With r2SCAN+rVV10, we obtain for C₁₃H₁₇N₃OS (P1̄) a mean electron mass of 4.00 m_e.
Calculations on Ba₂InGa₂Sb₄ (C2/m) with r2SCAN+rVV10 yield a colour CIELAB (L*) of 74, a colour CIELAB (a*) of -2, a colour CIELAB (b*) of -1 and a colour CIELAB (C*) of 2.
With r2SCAN meta-GGA, we obtain for MgCrPd6 (P4/mmm) a volume of 14.9 Å³/atom.
Calculations on GdScO₂ (R3̄m) with r2SCAN meta-GGA yield a distance to the next valence band of its spin of 0.37 eV.
With r2SCAN meta-GGA, we obtain for Nd₂Mn₃Cu₉P₇ (P6̄) a volume of 14.5 Å³/atom. Experimentally, Nd2Mn3Cu9P7 (P-6) has a volume of 14.72 Å³/atom (173 K, diffraction).
With r2SCAN+rVV10, we obtain for K3GdP2 (Ibam) an electron density of states mass of 0.38 m_e, an effective density of conduction states at 300 K of 5.9e+18 per cm³, a distance to the next conduction band of its spin of 0.29 eV, a distance to the conduction bottom of the other spin of 0.02 eV, a hole mass of 1.2 m_e and a hole density of states mass of 1.4 m_e.
Calculations on MgTaN₂ (I4₁/amd) with r2SCAN meta-GGA yield a reflectance (450 nm) of 20 %, a reflectance (550 nm) of 47 %, a reflectance (633 nm) of 67 % and a reflectance (650 nm) of 68 %.
Calculations on MgAl₂B₂₈ (P1) with r2SCAN meta-GGA yield a hole mass (at 18° from [1−1−1]) of 0.65 m_e, a hole mass (at 28° from [111]) of 1.6 m_e and a hole mass (at 9° from [01−1]) of 3.0 m_e.
With r2SCAN meta-GGA, we obtain for Y₂Au₃Ga₂ (C2/m) a reflectance (450 nm) of 53 %, a reflectance (550 nm) of 57 %, a reflectance (633 nm) of 58 % and a reflectance (650 nm) of 59 %.
With r2SCAN meta-GGA, we obtain for Mg₂NiSn₂ (I4₁/amd) a resistivity times mean free path along worst axis of 23.1 ×10⁻¹⁶ Ω m².
With r2SCAN meta-GGA, we obtain for Ta₂Mn₃Fe (P6₃/mmc) an electrons per atom (filled shells, Ta 5d) of 4.1, a band centre from the Fermi level (filled shells, Ta 5d) of -2.46 eV, an electrons per atom (filled shells, Mn 3d) of 5.8, a band centre from the Fermi level (filled shells, Mn 3d) of -2.37 eV, an electrons per atom (filled shells, Fe 3d) of 6.8 and a band centre from the Fermi level (filled shells, Fe 3d) of -2.41 eV.
With r2SCAN meta-GGA, we obtain for ScTiZn2 (P4/mmm) an energy of formation of -0.30 eV/atom.